Computed values

crystal  symmetry  system  functional  atomic volume [A^3/atom]  measured
In₃P₂As  Pmm2, no. 25  under biaxial strain of -1% in the (001) plane  DFT (PBEsol)  26.1  -
GeTeSe4  Cmmm  -  MACE-MPA-0 (machine-learned potential)  27.9  -
ordered ZnTe₀.₇₅S₀.₂₅  Cc, no. 9  P1-type order, 42% pairs of dissimilar atoms  PET-OMAD-S (machine-learned potential)  25.6  -
cubic ruthenium tetraoxide  -  under biaxial strain of -2.4% in the (111) plane  PET-MAD-S 1.6+D3(BJ) (machine-learned potential)  14.8  -
Ta₃Ti₂V₂C₇  R-3m, no. 166  under biaxial strain of +1.5% in the (11-20) plane  PET-MAD-S 1.6 (machine-learned potential)  10.4  -
Ga3AlN4  P-43m  -0.8% biaxial strain in the (001) plane  DFT (PBEsol)  11.1  -
A15 V3Si  Pm-3n  +1.5% biaxial strain in the (001) plane  r2SCAN meta-GGA  13.0  unstrained V3Si (Pm-3n): volume 13.24 Å³/atom (diffraction)
Sc₃Co₂Si₃  Cmcm, no. 63  pressure: 5 GPa  DFT (PBEsol)  14.7  -
ThGa₂  P6/mmm, no. 191  under biaxial strain of -1.5% in the (0001) plane  DFT (PBEsol)  21.2  unstrained ThGa2 (P6/mmm): volume 22.17 Å³/atom (diffraction)
SrMnSbF  P4/nmm  +3% uniaxial strain along [001]  PET-OMat-S (machine-learned potential)  19.4  -
Re₃Ir  I4/mmm, no. 139  under biaxial strain of +2% in the (001) plane  r2SCAN meta-GGA  14.9  -
ordered TiGa₀.₅Al₀.₅  Pmm2, no. 25  uniaxial strain ∥ [100]: +3%  DFT-LDA  15.2  -